Task: estimate the DFT-PBEsol result for CdZnO2 (R3m) (+1% biaxial strain in the (0001) plane, other dimensions held).
Answer: strain energy 1.885 meV/atom and mean in-plane stress σ∥ (positive = tensile) 2.356 GPa

Task: estimate the DFT-r2SCAN result for MoVNb₂Ta₂N₆ (P-6) (under uniaxial strain of +2% in the [0001] direction).
Answer: mean atomic volume 11 Å³/atom

Q: What does DFT-r2SCAN give for NbTaCN (R3m) (remark: doubtful: it includes the strain energy of another functional's geometry)?
A: The E_f is -1.0 eV/atom.

Task: estimate the DFT-r2SCAN result for Co6ZnGeC2 (P4/mmm).
Answer: DOS within ~0.2 eV of EF 0.599 states/eV per atom

Task: estimate the PBE0+D3(BJ) result for LuYTa2O8 (C2) (on the lattice of LaYTa2O8).
Answer: computed lowest direct bandgap 6.567 eV

Q: What does rSCAN give for SnGeSe2 (Pmc21) (+1% biaxial strain in the (001) plane)?
A: The computed lowest direct bandgap is 1.159 eV.

Q: What does DFT-PBEsol give for hexagonal dinickel phosphide (under uniaxial strain of -3.6% in the [0001] direction)?
A: The DOS within ~0.2 eV of EF is 0.625 states/eV per atom.

Q: What does rigid-ion Morse (force field) give for magnesium zinc oxide (MgZn₅O₆) (P3m1) (+2% biaxial strain parallel to (0001))?
A: The strain energy is 4.467 meV/atom and the mean in-plane stress σ∥ (positive = tensile) is 2.813 GPa.

Q: What does DFT-PBEsol give for AgCu₂Al intermetallic (F-43m)?
A: The DOS within ~0.2 eV of EF is 0.264 states/eV per atom and the average electron speed at the Fermi level is 12.41 10⁵ m/s.

Q: What does MACE-MPA-0 (machine-learned potential) give for L12 FeNi₃?
A: The Voigt–Reuss–Hill shear modulus is 103.2 GPa, the Young's modulus (Voigt–Reuss–Hill average) is 266.4 GPa, the elastic constant C11 is 307.8 GPa, the elastic constant C12 is 164.3 GPa and the elastic constant C44 is 131.7 GPa.
In experiments on FeNi3 (Pm-3m), the C11 is 246 GPa (298 K), the C12 is 148 GPa (298 K) and the C44 is 123 GPa (rectangular parallelepiped resonance).

Q: What does PET-OMat-S (machine-learned potential) give for Al₅B₂N₇ (R3m)?
A: The mean atomic volume is 9 Å³/atom.

Q: What does DFT-PBEsol give for Cd5ZnP2BiAs (Amm2) (+3% biaxial strain in the (001) plane)?
A: The mean atomic volume is 26 Å³/atom.